Calculated properties

Within LDA, the (11-20) surface plane of rhombohedral InAl4Sb5 in R3m, rhombohedral (slab thickness = 6.6 Å) is found to have an ionisation energy of 5.02 eV. Within PBEsol, the (110) surface plane of cubic SiSn in F-43m, cubic (slab thickness 6.4 Å, H-passivated) is found to have an ionisation energy of 4.72 eV. Within PBE, the (11-20) surface plane of trigonal Li3LaCSe in P3m1, trigonal (slab thickness = 4.0 Å) is found to have an ionisation energy of 2.92 eV. Experiment gives In2O3 (Ia-3) an ionisation energy of 8.15 eV. Within PBEsol, the (010) surface plane of Rh2O3(II)-type In2O3 (slab thickness = 8.4 Å) is found to have an ionisation energy of 6.24 eV. Within PBEsol, the (100) surface plane of tetragonal HfSiO4 in P-421m, tetragonal (slab thickness = 9.0 Å) is found to have an ionisation energy of 7.49 eV. Within rev-vdW-DF2, a sheet of As2Se3 in C2/m (2 layers) is found to have an ionisation energy of 5.30 eV. Within HSE06@PBE, the (100) surface plane of ferroelectric orthorhombic ZrO2 (slab thickness = 10.5 Å) is found to have an ionisation energy of 8.54 eV. Within LAK, the (010) surface plane of α-PbF2 in Pnma, orthorhombic (slab thickness = 7.7 Å) is found to have an ionisation energy of 6.90 eV. The (010) surface plane of orthorhombic KScBr4 in Cmmm, orthorhombic (slab thickness = 15.9 Å) was studied in PBE, where its ionisation energy equals 6.66 eV. In experiments on SnO2 (rutile, P42/mnm), the ionisation energy is 8.5 eV. The (001) surface of rutile SnO2 in P42/mnm (9.7 Å film) was studied in PBE, where its ionisation energy equals 6.54 eV. The (001) surface of BeO in P42/mnm (6.7 Å film) was studied in PBE+D3, where its ionisation energy equals 6.88 eV. Within revPBE+D3(BJ), the (010) surface plane of orthorhombic CaCdS2O8 in Amm2, orthorhombic (slab thickness = 10.4 Å) is found to have an ionisation energy of 7.41 eV.